Computed values

* LaLuO3 (P3m1): SevenNet-0 (machine-learned potential) elastic constant C11 182.7 GPa, elastic constant C12 151.7 GPa, elastic constant C13 75.55 GPa, elastic constant C33 144.0 GPa, elastic constant C44 54.06 GPa
* Ru4Ge3Sn (R3), +0.8% biaxial strain in the (0001) plane: MACE-MPA-0 (machine-learned potential) volume 15.5 Å³ per atom
* Ga3AlO6 (Cm): MACE-MPA-0+D3(BJ) (machine-learned potential) volume 10.3 Å³ per atom
* ScGe2SbS5, sheet, -2% uniaxial strain along a shortest lattice vector: HSE theoretical smallest direct gap 1.211 eV
* HAlSe2 (No. 62): GGA-PBEsol formation energy -0.51 eV per atom
* PbZn4SeTe4 (R3m): r²SCAN formation energy -0.51 eV per atom
* ordered Ge0.5Sn0.5VC (No. 156): PET-OMat-S (machine-learned potential) (remark: doubtful: it includes the strain energy of another functional's geometry) formation energy 0.31 eV per atom
* ordered In0.5Al0.5N (No. 156), using the GaAlN2 cell parameters: GGA-PBEsol mean distance to the nearest neighbour 1.854 Å, mean distance from the In site to its 4 nearest neighbours 2.007 Å
* W2Mo intermetallic (No. 164), (0001) in-plane biaxial strain of +3%: PET-MAD-S 1.6 (machine-learned potential) volume 16.5 Å³ per atom
* rutile RuO2, +2.4% biaxial (001) strain at constant perpendicular cell length: GGA-PBEsol density of states within about 0.2 eV of the Fermi level 0.639 states/eV per atom, energy relative to the unstrained cell 19.27 meV/atom, mean in-plane stress, positive in tension 12.35 GPa
* CaF2-type NiSi2, uniaxial strain ε = -2% along [110]: DFT-LDA density of states within about 0.2 eV of the Fermi level 0.294 states/eV per atom, mean Fermi velocity 6.567 10⁵ m/s
* MoW2N3 (I4/mmm): GGA-PBE lowest optical phonon at the zone centre (negative if imaginary) -101.7 cm⁻¹
* cadmium chloride CdCl2 (No. 58): GGA-PBEsol volume 24.3 Å³ per atom; vs experiment: CdCl2 (R-3m): volume = 24.94 Å³/atom (diffraction)
* ordered Mg2Ge0.5Si0.5O4 (No. 216): GGA-PBEsol bulk modulus 174 GPa
* C (No. 227): rVV10 bulk modulus 425 GPa; vs experiment: bulk modulus = 443 GPa (diamond)
* Ga2AlPAs2 (Imm2), -0.5% biaxial strain in the (001) plane: HSE06@PBE theoretical smallest direct gap 1.864 eV
* La2ScAlO6 (P21/c): GGA-PBEsol volume 11.9 Å³ per atom
* PbSi2C3 (No. 156): GGA-PBE elastic constant C33 384.2 GPa, elastic constant C44 88.47 GPa
* SnOHCl (No. 25), using the TiOHCl cell parameters: MS2 density of states within about 0.2 eV of the Fermi level 0.055 states/eV per atom
* barium titanium tin oxide Ba2TiSnO6 (No. 38), uniaxial strain ∥ [001]: +2.4%, transverse dimensions constant: PBEsol+U electron effective mass 0.35 electron masses
* Cr2ZrTiN4 (Pmm2): GGA-PBEsol density of states within about 0.2 eV of the Fermi level 0.262 states/eV per atom, spin polarisation near the Fermi level -52.77 %, largest spin moment on one atom 2.244 μB
* TaVO5 (Pmm2): r²SCAN electron effective mass 2.23 electron masses
* CeMg intermetallic (No. 221), uniaxial strain ε = +2.4% along [001]: GGA-PBE (remark: doubtful) density of states within about 0.2 eV of the Fermi level 2.875 states/eV per atom
* Pb4SnSe5 (I4/mmm), +0.75% shear strain between [100] and [001]: GGA-PBEsol energy relative to the unstrained cell 0.081 meV/atom, shear stress 0.123 GPa